Calculated properties

Within HSEsol, NaBO2 (space group R-3c) is found to have a computed electronic band gap of 5.94 eV.
Within G₀W₀@r²SCAN, plus r²SCAN's shift by spin-orbit coupling, delafossite AgInO2 (geometry optimized with r2SCAN) is found to have a computed electronic band gap of 1.83 eV. Experiment gives AgInO2 (R-3m) a band gap of 2.05 eV (3-layer polytype, powder, diffuse reflectance).
Cs2Hg3I8 (space group Cm, No. 8) was studied in PBEsol, where its computed electronic band gap equals 1.63 eV.
Nb3Se5Cl7 (space group P21/m, No. 11) was studied in HSE06 (remark: it relaxed far from the starting structure), where its computed electronic band gap equals 2.24 eV. When Nb3Se5Cl7 (P21/m) is measured, the band gap is 1.49 eV (monoclinic, 300 K).
Within LC-ωPBE, NaGe3P3 (space group Pmc21, No. 26) (geometry optimized with r2SCAN) is found to have a computed electronic band gap of 6.14 eV. In the lab, it shows an optical gap of 2.06 eV (at an unstated temperature, by diffuse reflectance).
KAg11V4O16 (space group Pbca, No. 61) (geometry optimized with r2SCAN) was studied in G₀W₀@r²SCAN, plus r²SCAN's shift by spin-orbit coupling, where its computed electronic band gap equals 2.11 eV.
Within G₀W₀@PBE, Pb2NbO2(SeO3)2Cl (space group P21, No. 4) (geometry optimized with r2SCAN) is found to have a computed electronic band gap of 4.31 eV. In the lab, Pb2NbO2(SeO3)2Cl (monoclinic) shows a band gap of 3.67 eV.
Within r2SCAN, K2Ce(PO4)2 (space group I41/amd, No. 141) is found to have a computed electronic band gap of 1.75 eV. In experiments on K2Ce(PO4)2 (P21/c), the band gap is 2.46 eV (optical absorption).
VOCl (space group Pmmn, No. 59) was studied in r²SCAN0, where its computed electronic band gap equals 4.37 eV. In experiments on it, the band gap is 2.0 eV.
Os2Si3 (space group Pbcn, No. 60) was studied in PBE0, where its computed electronic band gap equals 2.13 eV. When Os2Si3 (Pbcn) is measured, the band gap is 2.3 eV (Ru2Si3 type, orthorhombic, 300 K, direct).
Within HSE06, cubic EuTiO3 (geometry optimized with r2SCAN) is found to have a computed electronic band gap of 0.62 eV.
Within r²SCAN0, Ba3Zr2S7 (space group P42/mnm, No. 136) is found to have a computed electronic band gap of 2.48 eV. Measurements on it find a band gap of 1.28 eV (single crystal, 295 K, photoluminescence peak).